Crystal, Space group, experimental value, Method, Volume per atom [Å³/atom]
YbNi4P2, P42/mnm, volume 12.75 Å³/atom (diffraction), GGA-PBEsol, 12.3